Computed values

| crystal | space group | case | theory | remark | result | expt. |
|---|---|---|---|---|---|---|
| C54 titanium digermanide | Fddd | a shortest, b intermediate, c longest | RPBE | - | a 5.1169 angstrom; unit cell dimension b 8.742 angstrom; c-axis length 8.8846 angstrom | a = 8.611, b = 5.031, c = 8.789 Å (powder XRD, on the paper's own axes) |
| amorphous InGaZnO4 | - | Ga atom (bonded to 4 O; 3.37 Å from the defect) (the higher in shift of 2 such) at interstitial H (charge -1; as a hydroxyl; nearest metals Ga at 2.5 Å, Ga at 2.5 Å, Zn at 2.6 Å, Zn at 3.0 Å and In at 3.3 Å) | DFT-r2SCAN | not checked against measurements; a learned potential made the glass; it may ionize in a larger cell; metals trap two of the electrons, and in HSE06 such forms are almost never as stable as charge +1; includes a lasting rearrangement of the glass; without the cell's charged background, about 0.2 eV higher per unit of positive charge; with the core hole its sign may differ | Ga 1s binding energy shift in the initial-state approximation, relative to the Ga mean in the pristine film -0.03 eV; Ga 1s binding energy shift without final-state effects, relative to the same atom in the absence of the defect -0.19 eV | - |
| gas-phase reaction Cu(hfac)2 → Cu(hfac)(CF3) + CF3C(O)CHCO | - | hfac: hexafluoroacetylacetonate | PBE0-D3(BJ) | the same calculation in ωB97M-V missed its lab check on main-group barriers; a bond opens before this saddle, over an unknown barrier | enthalpy of activation at 298 K for a single step 248.8 kJ/mol; transition-state entropy relative to reactants at 298 K and 1 bar, one step 14 J/(mol K) | - |
| gas-phase electron-impact dissociative ionization Ta(OH)₃ + e⁻ → OH⁺ + Ta(OH)₂ + 2e⁻ | - | - | PBE0-D3(BJ)//ωB97X-D3(BJ) | not checked against measurements; a ground state's spin is unsure | thermochemical onset at 0 K 18.12 eV | - |
| gas-phase reaction Ir(C5Me5)(chd) + NH3 → Ir(NH2)(chd) + C5Me5H | - | chd: 1,3-cyclohexadiene | transition-state theory on PBE0-D3(BJ) | not checked against measurements; the saddle lies below the separated products; the barrier from the reactants' complex may be much higher | log10 of the reaction frequency per molecule (s⁻¹) in 100 Pa of co-reactant at 200 °C -16.9; log10 of the reaction frequency per molecule (s⁻¹) in 100 Pa of co-reactant at 300 °C -13.7; log10 of the reaction frequency per molecule (s⁻¹) in 100 Pa of co-reactant at 400 °C -11.3 | - |
| HfF4(100) | - | reaction HfCl4* → Hf vacancy + HfCl4(g) at a top Hf atom (originally bonded to 6 F), 1.52 nm² cell | rev-vdW-DF2//r2SCAN+rVV10 | not checked against measurements; a state may be metastable | energy cost of releasing the etch product from the surface into the gas phase 1.51 eV | - |
| half-Heusler MgPtSb | - | crystal structure from r2SCAN | HSE06 + Boltzmann transport with a constant mean free path | not checked against measurements | orbital contribution to the transverse MR ratio (3-axis avg., B·λ = 100 T·nm) 0.83 %; orbital contribution to the transverse MR ratio (3-axis avg., B·λ = 1000 T·nm) 21 %; longitudinal Lorentz-force magnetoresistance Δρ/ρ0 (three-axis mean, B × mean free path = 100 T nm) 1.1 %; longitudinal Lorentz-force magnetoresistance Δρ/ρ0 (three-axis mean, B × mean free path = 1000 T nm) 19 % | - |
| gas-phase ion-pair formation e⁻ + GeMe4 → GeMe3⁺ + CH3⁻ + e⁻ | - | - | r2SCAN-D4//ωB97X-D3(BJ) | not checked against measurements | thermochemical onset at 0 K 9.66 eV | - |
| OH-terminated amorphous SiO₂ (4.1 OH nm⁻²) | - | reaction O-H* + MoCl5 → O-MoCl4* + HCl at a full inhibitor layer of methanesulfonic acid (bound by MeSO3H + OH* → CH3SO3* + H2O; 3.4 per nm²), 1.45 nm² supercell | HSE06-D3(BJ)//r2SCAN+rVV10 | not checked against measurements; one patch of a glass that a learned potential made; the slab has a lower form | reaction energy to the adsorbed products, relative to the separated reactants 1.69 eV; ΔE, separated reactants → separated products 1.12 eV | - |
| gallium(III) antimonide-I | - | sodium at an interstitial site (Naᵢ) | r2SCAN+rVV10 with HSE06 band edges | a lower state may be missing | most positive thermodynamically stable charge state 1 e; minimum stable charge state 0.00 e | - |
| CH₃C(CH)CH on Si-terminated Mo₃Si(110) | - | - | rev-vdW-DF2 | this method missed its lab check | energy of formation from CH₄(g) and H₂(g) 3.20 eV | - |
| Ge:ZrO₂ in the antipolar Pbca phase, 6.25 cation% Ge | - | epitaxially strained to the (111) plane of the polar phase at -3% biaxial strain, in its own lowest-energy orientation, single Zr₃₀Ge₂O₆₄ SQS | HSE06 on r2SCAN+rVV10 geometries | not checked against measurements | calculated energy band gap (counting any defect levels) 5.09 eV | - |
| gaseous triethylgallium (GaEt3) | - | Ga atom (bonded to 3 C), single molecule in vacuum | r2SCAN on r2SCAN+rVV10 geometries | - | Bader charge on Ga in the ground state 1.21 e; Bader charge of Ga with the core hole (hole charge included) 1.46 e | - |
| the gas-phase dissociation SiH3(dmp) → SiH2(dmp) + H | - | dmp: 3-dimethylaminopropyl | PBE0-D3(BJ)//ωB97X-D3(BJ) | not checked against measurements | bond dissociation energy (BDE) at 0 K 3.61 eV | - |
| clean (111) surface of copper | - | reaction MoCl5 → MoCl4* + Cl* at a full inhibitor layer of butylphosphonic acid (bound by BuPO3H2 → PC4H10O3* + ½ H2; 5.4 per nm²), 1.48 nm² supercell | optB88-vdW//r2SCAN+rVV10 | not checked against measurements; a higher saddle may lie on the way; a lower path may exist; from a constrained structure, not a true saddle; the inhibitors move aside, over an unknown barrier; the top may be a constrained point on the way into the layer | TS energy relative to separated reactants 2.50 eV; shift of the transition-state energy by the inhibitor, inhibited less uninhibited surface, each at its best site 4.94 eV | - |
| gas-phase ion-pair formation e⁻ + Hf(NMe2)3(NEtMe) → Hf(NMe2)2(NEtMe)⁺ + NMe2⁻ + e⁻ | - | - | B2GP-PLYP-D3(BJ)//ωB97X-D3(BJ) | not checked against measurements | thermochemical onset at 0 K 8.88 eV | - |